Mn4Rh (I4/m) by r2SCAN => largest atom-resolved magnetic moment 3.71 μ_B, Js 0.00 T, modulus of the electron spin polarization P(EF) 0.0 %, magnetic energy difference ΔE = E_other − EFM (lowest-energy other order) -301 meV per magnetic atom
Ba2EuBiO6 (Fm-3m) by r2SCAN+rVV10 (remark: the magnetic order is undecided) => largest atom-resolved magnetic moment 5.88 μ_B, Js 0.00 T, magnetic energy difference ΔE = E_other − EFM (lowest-energy other order) 0.0 meV per magnetic atom
InMoF6 (R-3) by r2SCAN => largest atom-resolved magnetic moment 1.73 μ_B, Js 0.00 T, magnetic energy difference ΔE = E_other − EFM (lowest-energy other order) -1 meV per magnetic atom
BeCr3O6 (Pmn21) by r2SCAN+U => largest atom-resolved magnetic moment 2.34 μ_B, Js 1.00 T, magnetic energy difference ΔE = E_other − EFM (lowest-energy other order) 24 meV per magnetic atom
ZrMnBe4 (F-43m) by r2SCAN => largest atom-resolved magnetic moment 2.30 μ_B, Js 0.18 T, modulus of the electron spin polarization P(EF) 100 %, magnetic energy difference ΔE = E_other − EFM (lowest-energy other order) 182 meV per magnetic atom
KRuCl6 (F-43m) by r2SCAN+rVV10 => largest atom-resolved magnetic moment 1.79 μ_B, Js 0.00 T, magnetic energy difference ΔE = E_other − EFM (lowest-energy other order) -24.1 meV per magnetic atom
Cr2F5 (C2/c) by r2SCAN+U => largest atom-resolved magnetic moment 3.06 μ_B, Js 0.00 T, magnetic energy difference ΔE = E_other − EFM (lowest-energy other order) -9 meV per magnetic atom; vs experiment: ordered moment = 3.59 μB (for Cr, the larger of two sites', assigned to Cr²⁺, at 2 K, by neutron diffraction, on a powder)
EuRhAsH (P4/nmm) by r2SCAN => largest atom-resolved magnetic moment 6.54 μ_B, Js 0.00 T, modulus of the electron spin polarization P(EF) 0.0 %, magnetic energy difference ΔE = E_other − EFM (lowest-energy other order) -18 meV per magnetic atom
La2NiMnO6 (C2/m) by r2SCAN+U => largest atom-resolved magnetic moment 2.73 μ_B, Js 0.50 T, magnetic energy difference ΔE = E_other − EFM (lowest-energy other order) 29 meV per magnetic atom; vs experiment: La2NiMnO6 (double perovskite): ordered moment = 3 μB (ceramic, for Mn, neutron diffraction); La2NiMnO6 (double perovskite, P21/c): saturation moment per atom = 0.496 μB (ceramic, low temperature)
Ca5Ti3F16 (F222) by r2SCAN (remark: the magnetic order is undecided) => largest atom-resolved magnetic moment 1.48 μ_B, Js 0.23 T
Fe2TaIn (Fm-3m) by r2SCAN => largest atom-resolved magnetic moment 2.35 μ_B, Js 0.00 T, modulus of the electron spin polarization P(EF) 0.0 %, magnetic energy difference ΔE = E_other − EFM (lowest-energy other order) -188 meV per magnetic atom
NaCuNiF6 (P42/m) by r2SCAN+U => largest atom-resolved magnetic moment 1.62 μ_B, Js 0.00 T, magnetic energy difference ΔE = E_other − EFM (lowest-energy other order) -152.7 meV per magnetic atom
MnFeCo2 (Fm-3m) by r2SCAN => largest atom-resolved magnetic moment 3.15 μ_B, Js 2.31 T, modulus of the electron spin polarization P(EF) 21 %, magnetic energy difference ΔE = E_other − EFM (lowest-energy other order) 244 meV per magnetic atom
NiMnI2 (R3m) by r2SCAN+rVV10 => largest atom-resolved magnetic moment 4.12 μ_B, Js 0.00 T, magnetic energy difference ΔE = E_other − EFM (lowest-energy other order) -1 meV per magnetic atom
KFeO2 (Pna21) by r2SCAN => largest atom-resolved magnetic moment 3.50 μ_B, Js 0.00 T, magnetic energy difference ΔE = E_other − EFM (lowest-energy other order) -453.8 meV per magnetic atom; vs experiment: KFeO2 (Pbca): ordered moment = 3.91 μB (for Fe, neutron powder diffraction)
LiMnS2 (I-42d) by r2SCAN => largest atom-resolved magnetic moment 3.65 μ_B, Js 0.57 T, modulus of the electron spin polarization P(EF) 100 %, magnetic energy difference ΔE = E_other − EFM (lowest-energy other order) 46 meV per magnetic atom